Calculated properties

Calculations on cubic lithium iodide with PBE+D3 yield a relative permittivity εr (electronic contribution, averaged over directions) of 4.247, a long-wavelength refractive index n∞ averaged over polarisation directions of 2.061 and a signed birefringence (nε − nω) of 0.000. Experimentally, it has an electronic permittivity of 3.8 and a refractive index of 1.95 (activated scintillator).
With PET-OMat-S (machine-learned potential), we obtain for Au3In4Sn2 (P-3m1) (P-3m1 order with 33% unlike pairs) an energy relative to the P3m1 ordering of -4.966 meV/atom.
With revPBE+D3(BJ), we obtain for Ag5PS4I2 (#38) a lowest q = 0 optical phonon frequency ν_opt (minus sign if imaginary) of -28.39 cm⁻¹.
Calculations on PbMgSe2 (#160) with rev-vdW-DF2 yield a formation energy of -0.8 eV/atom.
Calculations on Pt2IrNiSi4 (#6) with DFT-r2SCAN yield an electronic DOS g(EF) of 0.228 states/eV per atom.
With DFT-PBE, we obtain for Nb3TiN4 (#187) (-1% (0001) biaxial strain) an average DOS within approximately ±0.2 eV of the Fermi level of 0.343 states/eV per atom, an E(ε) − E(0) of 4.852 meV/atom and a mean in-plane stress (negative in compression) of -7.199 GPa.
With WC, we obtain for Zr4Al2CN (P-3m1) an average DOS within approximately ±0.4 eV of the Fermi level of 0.376 states/eV per atom.
Calculations on Heusler Ni2CuSn (ε_[111] = -1.2%, uniaxial) with PET-MAD-S 1.6 (machine-learned potential) yield an E(ε) − E(0) of 1.417 meV/atom and a uniaxial stress σ (positive in tension) of -2.991 GPa.
Calculations on LiBPbO4 (I-4) with SevenNet-l3i5+D3(BJ) (machine-learned potential) yield a volume per atom of 12 Å3/atom.
With DFT-PBE, we obtain for SnGe5Se2Te4 (Cm) (-1% uniaxial strain along [001]) an a-axis lattice constant of 14.12 Å, a lattice parameter b of 4.179 Å, a unit-cell parameter c of 11.97 Å, a density of 5.871 g cm⁻³, a mean NN distance of 2.772 Å and a shortest Sn–neighbor distance in the first coordination shell of 2.836 Å.
With PW91, we obtain for Al4Ga3P5As2 (#160) a volume per atom of 22 Å3/atom.
Calculations on HfNb3N4 (#166) with vdW-DF-cx yield a theoretical band gap of 0.0 eV.
Calculations on ZrTi2NiSi4 (#25) with DFT (LDA) yield a formation energy of -0.5 eV/atom.
Calculations on MgPbGe2N4 (#8) (pressure: 10 GPa) with HSE06@PBE yield a theoretical band gap of 1.8 eV.
With DFT-r2SCAN, we obtain for Li2AuGa (#216) (pressure: 5 GPa) (remark: doubtful; without LO-TO splitting) a top zone-centre optical mode of 427 cm⁻¹.
Calculations on β-gallia (ε_[100] = +1.5%, uniaxial) with PET-OMat-S (machine-learned potential) yield a volume per atom of 11 Å3/atom. Experimentally, unstrained Ga2O3 (C2/m) has a volume of 10.44 Å³/atom (273 K, diffraction).